First-principles data

DFT-r2SCAN gives orthorhombic LiOsIr2 intermetallic (space group No. 44) a compression modulus of 265 GPa.
PBEsol+DMFT at 600 K, paramagnetic gives monoclinic FeTiO3 (iron titanium oxide) (space group No. 9) a highest DMFT-calculated instantaneous local moment along the quantization axis of 3.86 Bohr magnetons and a maximum single-axis long-lived local moment of the paramagnetic phase from DMFT of 3.80 Bohr magnetons.
r2SCAN+rVV10 predicts that tetragonal ordered Mg0.5Zn0.5Te (space group No. 115) has a shear modulus of 17 GPa and a tensile modulus of 46 GPa.
the RPA on the spins' coupling (on r2SCAN+U's orbitals) gives tetragonal VFeSbO6 (space group No. 102) an energy of antiparallel relative to parallel spins in the random phase approximation of -23 meV per magnetic atom.
DFT-r2SCAN gives the (331) surface plane of fluorite PaO2 a γ_surf of 1.37 J/m2.
DFT-r2SCAN gives cubic Y3InN (yttrium indium nitride) (space group No. 221) a shear modulus of 70 GPa and a tensile modulus of 167 GPa.
DFT-r2SCAN predicts that tetragonal La3Nb2N6 (lanthanum niobium nitride) (space group No. 139) has a shear modulus of 83 GPa and a tensile modulus of 213 GPa.
the RPA on formation and cohesion (on r2SCAN's orbitals) gives tetragonal CuMg2InSe4 (copper magnesium indium selenide) (space group No. 121) a RPA energy of formation ΔEf of -1.028 eV/atom and an E_coh (RPA) of 3.27 eV/atom.
diffusion Monte Carlo on cohesion (with LDA's fixed nodes) predicts that orthorhombic Ba2Sc2O5 (barium scandium oxide) (space group No. 55) has a DMC cohesive energy of 6.25 eV/atom.
DFT-r2SCAN gives TaMn2B4 (space group Immm) a mean atomic volume of 8.8 Å³ per atom.
DFT-r2SCAN gives hexagonal Nb3Se4 (niobium selenide) (space group No. 176) a shear modulus of 45 GPa and a tensile modulus of 113 GPa.
DFT-r2SCAN gives hexagonal Li3Ca2Ni3N3 (lithium calcium nickel nitride) (space group No. 189) a compression modulus of 78 GPa.
DFT-r2SCAN predicts that the (111) surface plane of tetragonal Fe2TcGa intermetallic (space group No. 139) has a γ_surf of 2.08 J/m2.
DFT-r2SCAN gives tetragonal Fe4Pt intermetallic (space group No. 87) a shear modulus of 86 GPa and a tensile modulus of 224 GPa.
DFT-HSE06 gives orthorhombic SiSe (space group No. 62) a computed band gap of 0.00 eV.
DFT-HSE06 gives MgAl2Se2S2 (space group R-3m) a computed band gap of 3.29 eV.
DFT-r2SCAN gives orthorhombic YMnGe2 (yttrium manganese germanide) (space group No. 55) a heat of formation of -0.59 eV/atom.
r2SCAN+DMFT at 600 K with a fixed double counting predicts that orthorhombic Fe5Co6Al intermetallic (space group No. 71) has a proportion of states on the magnetic ions at the poorer edge of the DMFT band gap, defined as 0 if the gap is absent or set by a broad band of 0.00 % and an average long-lived magnetic moment of the Fe atoms from DMFT of 2.41 Bohr magnetons.
DFT-r2SCAN gives the (100) surface plane of tau-Co21Zr2B6 a γ_surf of 2.62 J/m2.
DFT-HSE06 gives monoclinic Na3InZrSiO12P2 (space group No. 9) a computed smallest direct gap of 5.79 eV.
derived from the RPA on the spins' coupling (on r2SCAN+U's orbitals) predicts that tetragonal CaCuF4 (calcium copper fluoride) (space group No. 140) (remark: too small to rank the orders) has a ΔE_RPA = E(FM) − E(lowest antiparallel order) of -0.7 meV per magnetic atom.
DFT-r2SCAN predicts that monoclinic Na4SnO3 (sodium tin oxide) (space group No. 9) has a density ρ of 3.25 g cm⁻³, an E_compound − E_competing phases of -35 meV per atom and an E_coh per atom of 3.55 eV/atom.
DFT-r2SCAN gives AlSiCN (space group P3m1) a compression modulus of 217 GPa.
DFT-r2SCAN gives orthorhombic TiCo5 intermetallic (space group No. 65) a largest atomic magnetic moment of 1.80 Bohr magnetons, a magnetic polarization J of 1.17 T, an unsigned degree of spin polarisation at EF of 49 % and a lowest energy among non-FM spin configurations, referenced to FM of 135 meV per magnetic atom.
DFT-r2SCAN predicts that orthorhombic LiAg2Cl3 (lithium silver chloride) (space group No. 36) has a net magnetic moment μ of 0.00 μ_B/atom.
DFT-r2SCAN predicts that orthorhombic Li2BeCl4 (lithium beryllium chloride) (space group No. 62) has a mean atomic volume of 18.8 Å³ per atom.
DFT-r2SCAN gives monoclinic PbTi2O6 (lead titanium oxide) (space group No. 12) a heat of formation of -2.52 eV/atom.
r2SCAN, at 300 K with vibrations predicts that orthorhombic HgNaPO4 (space group No. 63) has a V(300 K) from r2SCAN with phonon contributions of 12.95 Å³ per atom.
DFT-r2SCAN predicts that hexagonal PrMgGa intermetallic (space group No. 189) has a mean atomic volume of 24.7 Å³ per atom. Measurements on it find a volume of 24.39 Å³/atom (diffraction).
DFT-r2SCAN gives tetragonal Ti5VFe4 intermetallic (space group No. 123) a density ρ of 6.42 g cm⁻³, an E_compound − E_competing phases of 9 meV per atom, an E_coh per atom of 4.85 eV/atom and a density of states at the Fermi level of 0.46 per eV per atom.
r2SCAN+rVV10 predicts that K2NaAlAs2 (space group Ibam) has a net magnetic moment μ of 0.00 μ_B/atom.
DFT-r2SCAN predicts that MgCd3S4 (space group P-43m) has a density ρ of 4.11 g cm⁻³ and an E_compound − E_competing phases of 11 meV per atom.